CoPtAuCu (Pmm2, orthorhombic) | SevenNet-0 (machine-learned potential) | Hill-averaged shear modulus GH 35.19 GPa | Young's modulus E in the Hill approximation 98.15 GPa | Hill-averaged Poisson ratio 0.395 | aggregate compressional wave velocity VP 3.690 km/s | polycrystalline transverse sound velocity 1.540 km/s | Debye characteristic temperature from elastic data 213.2 K
Cd4HgTe5 (Imm2, orthorhombic) | Stillinger-Weber (force field) | Hill-averaged shear modulus GH 18.73 GPa | Young's modulus E in the Hill approximation 49.00 GPa
Sn3PbSe4 (Pm-3m, cubic) | vdW-DF2 | Hill-averaged shear modulus GH 23.88 GPa | Young's modulus E in the Hill approximation 59.67 GPa | elastic constant C11 91.77 GPa | elastic constant C12 13.68 GPa | elastic constant C44 16.99 GPa | Hill-averaged Poisson ratio 0.249
Sb2Te3 (Pnma) | PET-OMat-S+D3(BJ) (machine-learned potential) | Hill-averaged shear modulus GH 9.99 GPa | Young's modulus E in the Hill approximation 26.80 GPa | Hill-averaged Poisson ratio 0.341; vs experiment: Sb2Te3 (R-3m): shear modulus 18 GPa (polycrystal, 300 K, resonant ultrasound), Young's modulus 45 GPa (polycrystal, 300 K, resonant ultrasound)
Hg4SeTe3 (Pmm2, orthorhombic) | PET-OMat-S (machine-learned potential) | Hill-averaged shear modulus GH 13.97 GPa | Young's modulus E in the Hill approximation 36.85 GPa | Hill-averaged Poisson ratio 0.319 | aggregate compressional wave velocity VP 2.661 km/s | polycrystalline transverse sound velocity 1.371 km/s | Debye characteristic temperature from elastic data 139.3 K
Y2ScInN4 (R3m) | DFT-PBEsol | Hill-averaged shear modulus GH 109.2 GPa | Young's modulus E in the Hill approximation 273.0 GPa | elastic constant C11 345.9 GPa | elastic constant C12 108.5 GPa | elastic constant C13 96.70 GPa
In6As5P (Cm, monoclinic) | PET-OMat-S (machine-learned potential) | Hill-averaged shear modulus GH 26.98 GPa | Young's modulus E in the Hill approximation 68.43 GPa | Hill-averaged Poisson ratio 0.268 | Vickers hardness (empirical model) 4.074 GPa | aggregate compressional wave velocity VP 4.046 km/s | polycrystalline transverse sound velocity 2.277 km/s
yttrium tantalate (P21, monoclinic) | SevenNet-0 (machine-learned potential) | Hill-averaged shear modulus GH 73.23 GPa | Young's modulus E in the Hill approximation 190.4 GPa | Hill-averaged Poisson ratio 0.300 | aggregate compressional wave velocity VP 5.827 km/s | polycrystalline transverse sound velocity 3.116 km/s | Debye characteristic temperature from elastic data 449.5 K; vs experiment: YTaO4 (P2/c): Young's modulus 182 GPa (film, nanoindentation)
PdSeS (P21/c, monoclinic) | PET-OMAD-S (machine-learned potential) | Hill-averaged shear modulus GH 19.50 GPa | Young's modulus E in the Hill approximation 49.56 GPa
CdZn5S3Se3 (P3m1, trigonal) | MACE-MPA-0 (machine-learned potential) | Hill-averaged shear modulus GH 24.10 GPa | Young's modulus E in the Hill approximation 63.32 GPa | elastic constant C11 89.85 GPa | elastic constant C12 42.23 GPa | elastic constant C13 33.02 GPa | elastic constant C33 115.4 GPa
SnGe2SiO8 (P2, monoclinic) | SevenNet-0 (machine-learned potential) | Hill-averaged shear modulus GH 103.0 GPa | Young's modulus E in the Hill approximation 265.5 GPa | Hill-averaged Poisson ratio 0.288 | aggregate compressional wave velocity VP 7.631 km/s | polycrystalline transverse sound velocity 4.161 km/s | Debye characteristic temperature from elastic data 646.4 K
CdZn3O4 (Amm2, orthorhombic) | MACE-MPA-0 (machine-learned potential) | Hill-averaged shear modulus GH 26.81 GPa | Young's modulus E in the Hill approximation 74.08 GPa | Hill-averaged Poisson ratio 0.381 | aggregate compressional wave velocity VP 5.057 km/s | polycrystalline transverse sound velocity 2.216 km/s | Debye characteristic temperature from elastic data 307.9 K
Al2SnO5 (Cmcm, orthorhombic) | DFT-PBEsol | Hill-averaged shear modulus GH 81.23 GPa | Young's modulus E in the Hill approximation 211.2 GPa | highest Gamma-point phonon wavenumber of the calculated cell 850.4 1/cm | Hill-averaged Poisson ratio 0.300 | aggregate compressional wave velocity VP 7.733 km/s | polycrystalline transverse sound velocity 4.132 km/s
Al3GaO6 (Cm, monoclinic) | PET-OMAD-S (machine-learned potential) | Hill-averaged shear modulus GH 94.42 GPa | Young's modulus E in the Hill approximation 240.9 GPa | mixing energy relative to Ga2O3 and Al2O3 in the C2/m structure 15.64 meV/atom
platinum | EAM (force field) | Hill-averaged shear modulus GH 42.99 GPa | Young's modulus E in the Hill approximation 121.6 GPa | elastic constant C11 264.8 GPa | elastic constant C12 222.5 GPa | elastic constant C44 68.95 GPa | Hill-averaged Poisson ratio 0.414; vs experiment: shear modulus 61 GPa (fcc), Young's modulus 167 GPa (thin rod), C11 347 GPa (cubic, single crystal, 298 K), C12 250.7 GPa (cubic, single crystal), C44 76.5 GPa (single crystal, 300 K), Poisson's ratio 0.39 (fcc, 293 K)
L10 CuNi (P4/mmm) | DFT-PBEsol | Hill-averaged shear modulus GH 71.61 GPa | Young's modulus E in the Hill approximation 192.1 GPa | ΔE_mix vs. Fm-3m Cu and Fm-3m Ni 46.52 meV/atom | Hill-averaged Poisson ratio 0.341 | aggregate compressional wave velocity VP 5.610 km/s | polycrystalline transverse sound velocity 2.757 km/s; vs experiment: Cu0.5Ni0.5 (alloy, Fm-3m): Young's modulus 200 GPa (film, homogeneous annealed foil, (111) texture, in-plane, microtensile test)
LiGaAsI (R3m) | DFT-PBE | Hill-averaged shear modulus GH 15.94 GPa | Young's modulus E in the Hill approximation 40.99 GPa | elastic constant C11 71.92 GPa | elastic constant C12 22.27 GPa | elastic constant C13 12.99 GPa
Ba2Mg (I4/mcm, tetragonal) | MACE-MPA-0 (machine-learned potential) | Hill-averaged shear modulus GH 4.28 GPa | Young's modulus E in the Hill approximation 11.19 GPa | elastic constant C11 15.00 GPa | elastic constant C12 8.57 GPa | elastic constant C13 7.51 GPa | elastic constant C33 11.54 GPa
SrPbF4 (R-3m, rhombohedral) | SevenNet-0 (machine-learned potential) | Hill-averaged shear modulus GH 27.49 GPa | Young's modulus E in the Hill approximation 71.81 GPa | elastic constant C11 98.52 GPa | elastic constant C12 43.60 GPa | elastic constant C13 44.69 GPa | elastic constant C33 92.27 GPa
CdZnO2 (P3m1, trigonal) | DFT-PBE | Hill-averaged shear modulus GH 26.22 GPa | Young's modulus E in the Hill approximation 72.54 GPa | elastic constant C11 133.7 GPa | elastic constant C12 80.49 GPa | elastic constant C13 83.17 GPa | elastic constant C33 180.1 GPa
SrCd2PSb (P3m1, trigonal) | MACE-MPA-0 (machine-learned potential) | Hill-averaged shear modulus GH 21.08 GPa | Young's modulus E in the Hill approximation 54.14 GPa | elastic constant C11 73.40 GPa | elastic constant C12 32.90 GPa | elastic constant C13 24.32 GPa | elastic constant C33 67.36 GPa
WMo2S3Se3 (Cm, monoclinic) | MACE-MPA-0+D3(BJ) (machine-learned potential) | Hill-averaged shear modulus GH 43.79 GPa | Young's modulus E in the Hill approximation 108.9 GPa | Hill-averaged Poisson ratio 0.243
Pd3BiSbSe2 (C2/m, monoclinic) | PET-OMAD-S (machine-learned potential) | Hill-averaged shear modulus GH 16.28 GPa | Young's modulus E in the Hill approximation 45.46 GPa | highest Gamma-point phonon wavenumber of the calculated cell 233.2 1/cm | mixing energy relative to Pd3Bi2Se2 and Pd3Sb2Se2 in the C2/m structure -16.78 meV/atom | Hill-averaged Poisson ratio 0.396 | aggregate compressional wave velocity VP 3.198 km/s
Pb2PF (R-3m) | PET-MAD-S 1.6 (machine-learned potential) | Hill-averaged shear modulus GH 19.49 GPa | Young's modulus E in the Hill approximation 51.56 GPa | elastic constant C11 93.00 GPa | elastic constant C12 41.04 GPa | elastic constant C13 38.04 GPa | elastic constant C33 47.11 GPa
Ni5Pd3Ag2Cu2In4 (Cm, monoclinic) | SevenNet-0 (machine-learned potential) | Hill-averaged shear modulus GH 25.09 GPa | Young's modulus E in the Hill approximation 70.49 GPa | highest Gamma-point phonon wavenumber of the calculated cell 205.3 1/cm | mixing energy relative to Ni4AgCuIn2 and Pd4AgCuIn2 in the Pm structure 10.68 meV/atom
Mn4Sb3As (P-6m2, hexagonal) | PET-OMat-S (machine-learned potential) | Hill-averaged shear modulus GH 38.00 GPa | Young's modulus E in the Hill approximation 93.89 GPa | highest Gamma-point phonon wavenumber of the calculated cell 238.0 1/cm | Hill-averaged Poisson ratio 0.235 | aggregate compressional wave velocity VP 3.914 km/s | polycrystalline transverse sound velocity 2.303 km/s
Hf3Zr (Pmm2, orthorhombic) | PET-OMAD-S (machine-learned potential) | Hill-averaged shear modulus GH 41.99 GPa | Young's modulus E in the Hill approximation 109.8 GPa
In2Ga3As5 (C2, monoclinic) | DFT-PBEsol | Hill-averaged shear modulus GH 33.15 GPa | Young's modulus E in the Hill approximation 84.06 GPa | Hill-averaged Poisson ratio 0.268 | Vickers hardness (empirical model) 5.006 GPa | aggregate compressional wave velocity VP 4.391 km/s | polycrystalline transverse sound velocity 2.473 km/s
Ga2CS (R3m, rhombohedral) | PET-MAD-S 1.6 (machine-learned potential) | Hill-averaged shear modulus GH 58.46 GPa | Young's modulus E in the Hill approximation 145.2 GPa | elastic constant C11 223.0 GPa | elastic constant C12 60.80 GPa | elastic constant C13 35.10 GPa | elastic constant C33 154.0 GPa
Ni4SiGe3 (P21/m, monoclinic) | PET-OMat-S (machine-learned potential) | Hill-averaged shear modulus GH 54.97 GPa | Young's modulus E in the Hill approximation 145.8 GPa | highest Gamma-point phonon wavenumber of the calculated cell 362.0 1/cm | Hill-averaged Poisson ratio 0.326 | aggregate compressional wave velocity VP 5.325 km/s | polycrystalline transverse sound velocity 2.703 km/s
Zr4C3N (Pm-3m, cubic) | MACE-MPA-0 (machine-learned potential) | Hill-averaged shear modulus GH 189.8 GPa | Young's modulus E in the Hill approximation 461.0 GPa | mixing energy relative to ZrN and ZrC in the Fm-3m structure -34.45 meV/atom
InGa3Sb4 (P-43m, cubic) | DFT (LDA) (remark: doubtful) | Hill-averaged shear modulus GH 18.45 GPa | Young's modulus E in the Hill approximation 49.57 GPa | highest Gamma-point phonon wavenumber of the calculated cell 203.2 1/cm | Hill-averaged Poisson ratio 0.343 | Vickers hardness (empirical model) 2.786 GPa | aggregate compressional wave velocity VP 3.668 km/s